Computed values

CdI2-type silicon disulfide (uniaxial [11-20] strain of +0.75%) was studied in r2SCAN+rVV10, where its energy relative to the unstrained cell equals 0.611 meV/atom and its uniaxial stress, positive in tension equals 1.479 GPa.
Within DFT-r2SCAN, BePbSn2Te4 (space group No. 10) is found to have an energy of formation of -0.1 eV/atom.
Fe5Ga (space group Cmmm) (-1.6% biaxial strain in the (001) plane) was studied in DFT-PBEsol, where its volume equals 11 Å³/atom.
Within DD-RSH-CAM, BaPbNb2N2O4 (space group No. 107) is found to have a calculated band gap of 2.8 eV.
MgTiIrGa (space group No. 216) was studied in DFT-r2SCAN, where its energy of formation equals -0.7 eV/atom.
CuAlSeS (space group No. 9) was studied in DFT (LDA), where its mean electron mass equals 0.16 m_e.
Within PET-OMat-S (machine-learned potential), Ag2HgSnS2Se2 (space group No. 42) is found to have an energy of formation of -0.2 eV/atom.
Within M06-SX, Zr2SnS6 (space group No. 164) is found to have a calculated smallest direct gap of 2.772 eV.
Within DFT-HSE06, B20-type rhodium germanide is found to have an energy of formation of -0.7 eV/atom. Experimentally, RhGe (Pnma) has a formation enthalpy of -0.59 eV per atom (by direct synthesis calorimetry).
V3S2 (space group No. 139) (P = 3 GPa) was studied in HSE06+D3(BJ), where its calculated band gap equals 0.0 eV.
SrNbNO2 (space group No. 108) ([110] axis strained by +1%, remaining dimensions unchanged) was studied in DFT-r2SCAN, where its lowest optical phonon at the zone centre (negative if imaginary) equals 57.20 cm⁻¹.
dimanganese nitride (Mn2N) (space group No. 194) was studied in DFT-PBEsol (remark: without LO-TO splitting), where its top optical phonon equals 607 cm-1.
Within r2SCAN+SOC, SrCaCu2Ga2 (space group P-3m1) is found to have an energy of formation of -0.3 eV/atom.
zinc-blende SiGe (space group F-43m) (+1.2% biaxial strain in the (111) plane) was studied in DFT-r2SCAN (remark: without LO-TO splitting), where its top optical phonon equals 412 cm-1. In experiments on Si0.5Ge0.5 (diamond-type random alloy, Fd-3m), the highest zone-centre phonon is 490 cm⁻¹ (film, 300 K, Raman scattering).
Within DFT-r2SCAN, Cu2NiSnO4 (space group No. 10) is found to have a volume of 12 Å³/atom.
chalcopyrite-type zinc tin antimonide (uniaxial [110] strain of -3%) was studied in DFT-HSE06, where its calculated band gap equals 0.4 eV. In the lab, unstrained ZnSnSb2 (I-42d) shows a band gap of 0.4 eV.
Within rigid-ion Morse (force field), MgO (space group Fm-3m) (+1% uniaxial strain along [001]) is found to have a volume of 10 Å³/atom. Measurements on unstrained MgO (Fm-3m) find a volume of 9.44 Å³/atom (diffraction).
Within DFT-r2SCAN, Ti3Pt3Ge2C (space group I-4m2) (remark: without LO-TO splitting) is found to have a top optical phonon of 332 cm-1.
Within HSEsol, Ta2Ge (space group No. 139) is found to have a lowest optical phonon at the zone centre (negative if imaginary) of 174.5 cm⁻¹.
Within DFT-r2SCAN, Mg2CdHgS2Se2 (space group No. 25) (+3% isotropic strain within the (010) plane) is found to have a calculated band gap of 1.5 eV.
Mo3Ru2Cu (space group P4/mmm) was studied in DFT-HSE06, where its density of states within about 0.2 eV of the Fermi level equals 0.768 states/eV per atom.
Within DFT-PBEsol, TiVC (space group No. 11) is found to have a lowest optical phonon at the zone centre (negative if imaginary) of 220.5 cm⁻¹.
Within TPSSh, RbTlS2 (space group No. 187) is found to have a volume of 33 Å³/atom.
ZnN6 (space group No. 14) (uniaxial [010] strain of -0.75%) was studied in PET-OMAD-S+D3(BJ) (machine-learned potential), where its volume equals 13 Å³/atom.